Computed values

We ran MS2 on SrAuCuSi<sub>2</sub> (I-4m2, tetragonal) (-0.8% strain applied along the [001] axis) and found that its computed electronic band gap is 0.00 eV. When Sn<sub>3</sub>Si<sub>2</sub>C<sub>3</sub> (Fmm2, orthorhombic) is calculated with hybrid DFT (HSE06), the formation energy is 0.72 eV per atom. When Al2B4N5P (R3) is calculated with DFT (PBEsol), the orientationally averaged effective hole mass (harmonic average) is 1.166 m_e, the Voigt–Reuss–Hill shear modulus is 126.6 GPa, the aggregate Young's modulus Y (VRH) is 316.2 GPa, the second-order elastic constant C<sub>11</sub> is 500.1 GPa and the second-order elastic constant C<sub>12</sub> is 138.4 GPa. When gallium arsenide (GaAs) (C2/m, monoclinic) is calculated with DFT (r2SCAN), the highest zone-center phonon frequency of the computed cell is 278.4 cm^-1. We ran DFT (PBEsol) on HgZnSe2 (P-4m2) (at 4.5 GPa) and found that its average volume per atom is 23.9 Å³ per atom. We ran DFT (r2SCAN) on YPt<sub>3</sub>P (I4mm, tetragonal) and found that its e-ph resistivity at room temperature (I ∥ ab) is 23.21 μΩ cm, its c-axis electron-phonon resistivity at room temperature is 24.82 μΩ cm, its dimensionless electron–phonon coupling λ<sub>el</sub>-ph is 0.315 and its electron mean free path at room temperature is 7.806 nm. We ran PET-OMat-S (machine-learned potential) on TiMo<sub>2</sub>CN<sub>2</sub> (P3m1, trigonal) (remark: without LO-TO splitting) and found that its maximum zone-center phonon frequency (no LO-TO splitting) is 700 cm^-1. We ran SCAN+rVV10 on Ca<sub>3</sub>BSbO<sub>3</sub> (P6<sub>3</sub>/mmc, hexagonal) and found that its computed electronic band gap is 2.49 eV. Measurements on In0.5Al0.5P (zincblende random alloy, F-43m) find a smallest direct gap of 2.6 eV (film, low-temperature optical absorption). When InAlP<sub>2</sub> (P-4m2, tetragonal) (+3% isotropic strain within the (100) plane) is calculated with hybrid DFT (HSE06), the computed electronic band gap is 1.83 eV. We ran mBJ on AlBN<sub>2</sub> (P-4m2, tetragonal) and found that its computed electronic band gap is 4.19 eV. When InGaSSe<sub>2</sub> (Cc, monoclinic) is calculated with DFT (r2SCAN), the lowest optical phonon frequency at Γ (imaginary shown as negative) is 41.76 cm^-1, the direction-averaged optical dielectric constant is 5.005 and the directionally averaged long-wavelength refractive index is 2.237. We ran r2SCAN+D3(BJ) on O1-NiO2 (P-3m1) (+1.5% shear strain between [11-20] and [0001]) and found that its strain energy is 0.071 meV atom⁻¹ and its shearing stress (τ) is 0.153 GPa. When SrHg2Si2 (I4/mmm) is calculated with hybrid DFT (HSE06), the density of states within about 0.2 eV of the Fermi energy is 0.205 states/eV per atom. We ran DFT (PBEsol) on Ru<sub>2</sub>PtNi (Pmm2, orthorhombic) and found that its bulk resistivity at room temperature is 11.5 μΩ cm. When Li<sub>2</sub>SrCaBi<sub>2</sub> (P-3m1, trigonal) is calculated with DFT-LDA (remark: doubtful: it includes the strain energy of another functional's geometry), the formation energy is -0.89 eV per atom. We ran hybrid DFT (HSE06) on Li<sub>2</sub>RaGeSe<sub>4</sub> (I-42m, tetragonal) and found that its average volume per atom is 26.7 Å³ per atom. When InAl<sub>2</sub>NP<sub>2</sub> (I-4m2, tetragonal) is calculated with DFT (PBEsol), the v<sub>t</sub> (polycrystal) is 3.385 km s⁻¹ and the θ<sub>D</sub> from the mean sound velocity is 432.9 K. When Sc<sub>3</sub>Sb<sub>2</sub>Se (Immm, orthorhombic) (-1.2% strain applied along the [100] axis) is calculated with r2SCAN+SOC, the average volume per atom is 23.6 Å³ per atom. When Li<sub>6</sub>SbO<sub>5</sub>I (F-43m, cubic) (at the lattice parameters of Li<sub>6</sub>PO<sub>5</sub>I) is calculated with DFT (r2SCAN) (remark: without LO-TO splitting), the maximum zone-center phonon frequency (no LO-TO splitting) is 790 cm^-1. When In<sub>2</sub>SiS (R-3m, rhombohedral) is calculated with PET-MAD-S 1.6 (machine-learned potential) (remark: without LO-TO splitting), the maximum zone-center phonon frequency (no LO-TO splitting) is 236 cm^-1. We ran DFT (PBEsol) on HfRu2Si2 (I4/mmm) (on the lattice of HfNi2Si2) and found that its c-axis resistivity scaling figure of merit (ρ<sub>0λ</sub>) is 6.254 10⁻¹⁶ Ω m². When Be<sub>3</sub>ZnSe<sub>4</sub> (P-43m, cubic) (at 2.5 gigapascals) is calculated with GFN1-xTB (tight binding) (remark: without LO-TO splitting), the maximum zone-center phonon frequency (no LO-TO splitting) is 572 cm^-1. We ran MACE-MPA-0 (machine-learned potential) on SnGeTe (P4/nmm, tetragonal) and found that its second-order elastic constant C<sub>44</sub> is 5.99 GPa, its Poisson's ratio from the Hill-averaged bulk and shear moduli is 0.319, its speed of sound (longitudinal, polycrystalline) is 2.491 km s⁻¹, its v<sub>t</sub> (polycrystal) is 1.285 km s⁻¹ and its θ<sub>D</sub> from the mean sound velocity is 140.1 K. When NbCu (P4/mmm, tetragonal) is calculated with AM05, the formation energy is 0.10 eV per atom.